Calculated properties

matlockite (lead chlorofluoride) [P4/nmm] was studied in r²SCAN, where its mean atomic volume equals 20.4 Å^3/atom. In the lab, PbClF (P4/nmm) shows a volume of 20.31 Å³/atom (diffraction).
FeO [Immm] was studied in r2SCAN+U, where its highest Γ-point phonon frequency without LO–TO splitting equals 345 cm-1, its IR intensity ratio I_max/ΣI equals 38 %, its IR intensity of the strongest mode equals 478 km/mol per formula unit and its total integrated infrared absorption intensity per unit volume equals 62.46 km/mol per Å³. When FeO (rock salt, Fm-3m) is measured, the highest zone-centre phonon is 320 cm⁻¹ (inelastic neutron scattering).
AgScSeS [P3m1] was studied in r²SCAN, where its calculated E_g (direct) equals 2.00 eV.
Within r2SCAN+rVV10, Ba2Mn2Bi2O [P63/mmc] is found to have a shear modulus of 27 GPa and a Young's modulus (Y) of 68 GPa.
Sc2O3 [R-3c] was studied in PBE0, where its formation enthalpy equals -3.71 eV per atom. Experimentally, Sc2O3 (cubic, Ia-3) has a formation enthalpy of -1909 kJ/mol, or -3.957 eV/atom.
Within r2SCAN, with independent particles, Y6Ir2O [P21/c] is found to have a film extinction coefficient at 365 nm of 2.22 and a Re(ñ) of the film at 365 nm of 2.10.
Within r2SCAN+rVV10, GeSeS [P21/c] is found to have a density of 3.95 g cm⁻³, an energy above the lowest-energy combination of other phases of 7 meV/atom and a cohesive energy per atom of 3.62 eV per atom. Measurements on GeSeS (β) find a density of 3.6 g/cm³ (after shock compression).
A (100) slab of Gd3Ni6Al2 [Im-3m] was studied in r²SCAN, where its surface energy per unit area equals 1.59 J/m2.
Dy3CrO6 [R-3] was studied in r2SCAN+U (remark: 4f levels left out), where its calculated band gap equals 3.33 eV.
Y3VO6 [R-3] was studied in HSE, where its calculated E_g (direct) equals 3.11 eV and its calculated band-gap energy (incl. SOC) equals 3.09 eV.
Within BSE on r2SCAN, SiTeS [C2/m] is found to have a linear dichroism at the S 1s absorption edge of 0.45 Mb and a BSE core-exciton binding energy of the first S K-edge peak of -0.8 eV.
InAl2N3 [Cmc21] was studied in r2SCANh, of the electrons alone, at long wavelengths, where its optical anisotropy Δn equals 0.049 and its index of refraction equals 2.209.
BaBi2O6 [P-31m] was studied in r2SCANh, where its calculated E_g (direct) equals 2.80 eV, its density equals 6.95 g cm⁻³ and its energy above the lowest-energy combination of other phases equals -5 meV/atom. Measurements on BaBi2O6 (P-31m) find a band gap of 2.6 eV (powder, 295 K, diffuse reflectance).
Mg3Ru2 [P4132] was studied in r²SCAN, where its mean atomic volume equals 16.5 Å^3/atom. When Mg3Ru2 (P4132) is measured, the volume is 16.63 Å³/atom (diffraction).
Within HSE, chalcopyrite-type zinc germanium phosphide is found to have a phonon thermal conductivity in the direction of highest conductivity at room temperature from HSE06 Boltzmann transport calculations of 42.09 W/(m K).
Within r²SCAN, CF-type monocalcium aluminate is found to have a magnetization M of 0.00 μB per atom.